First-principles data

Sc₂In₃GaN₆ (space group P4mm) | PBEsol (remark: doubtful: it includes the strain energy of another functional's geometry) | formation energy from the elements -0.76 eV atom⁻¹
Sc₃InN₄ (space group P4/mmm) | PBEsol | formation energy from the elements -1.48 eV atom⁻¹
HfZr₃O₈ (space group P4̄m2) | PBE | formation energy from the elements -3.39 eV atom⁻¹
In3GaSe3S (space group P3m1) | LDA | formation energy from the elements -0.53 eV atom⁻¹
Sr2AuGaO4 (space group P4/mmm) | SevenNet-0 (machine-learned potential) | formation energy from the elements -1.73 eV atom⁻¹
TiV2NbO8 (space group Cmmm) | PBEsol | formation energy from the elements -2.66 eV atom⁻¹
WSnS₄ (space group I4̄) | MACE-MPA-0 (machine-learned potential) | formation energy from the elements -0.34 eV atom⁻¹
Cd₂HgZnTe₄ (space group P3m1), P3m1 chemical order, 10% hetero-pairs | PBEsol | formation energy from the elements -0.30 eV atom⁻¹
CuCrS2 (space group P-3m1) | LDA (remark: doubtful: it includes the strain energy of another functional's geometry) | formation energy from the elements -0.54 eV atom⁻¹
BaSrNb₂O₆ (space group P4/mmm) | PBE (remark: doubtful: it includes the strain energy of another functional's geometry) | formation energy from the elements -2.93 eV atom⁻¹
ZrNiB (space group Pmmn) | PBE | formation energy from the elements -0.58 eV atom⁻¹
Bi₃SbTe₆ (space group R3m) | revPBE+D3(BJ) (remark: doubtful: it includes the strain energy of another functional's geometry) | formation energy from the elements -0.20 eV atom⁻¹
LaSb₂ (space group Cmce) | PBE+D3(BJ) | formation energy from the elements -0.90 eV atom⁻¹; vs measured: formation enthalpy = -276 kJ/mol, or -0.954 eV/atom (300 K, direct-reaction isoperibol calorimetry)
H₁₂CuGeN₂O₆ (space group P1̄) | PBEsol+D3 (remark: doubtful: it includes the strain energy of another functional's geometry) | formation energy from the elements -0.95 eV atom⁻¹
Ba₆TiV₅O₁₈ (space group P1) | PBE+U | formation energy from the elements -3.00 eV atom⁻¹
NbMo (space group P2/m) | r2SCAN | formation energy from the elements -0.07 eV atom⁻¹
TaNbSb2 (space group Cm) | PBEsol | formation energy from the elements -0.11 eV atom⁻¹
ZrTi₂Hf₂N₅ (space group R3m) | PET-MAD-S 1.6 (machine-learned potential) | formation energy from the elements -1.93 eV atom⁻¹
PbSiGe₂ (space group P4̄m2) | PET-OMat-S (machine-learned potential) | formation energy from the elements 0.22 eV atom⁻¹
cubic BAs (space group F-43m) | PBE | formation energy from the elements -0.02 eV atom⁻¹
MgZn3P2S (space group P4/mmm) | r2SCAN | formation energy from the elements -0.19 eV atom⁻¹
PbZnBiI (space group P6̄m2) | LDA (remark: doubtful: it includes the strain energy of another functional's geometry) | formation energy from the elements -0.10 eV atom⁻¹
WPt2Si3 (space group Pmc21) | PET-OMat-S (machine-learned potential) | formation energy from the elements -0.50 eV atom⁻¹
InB₃N₄ (space group Imm2) | PBE+D3(BJ) | formation energy from the elements -0.07 eV atom⁻¹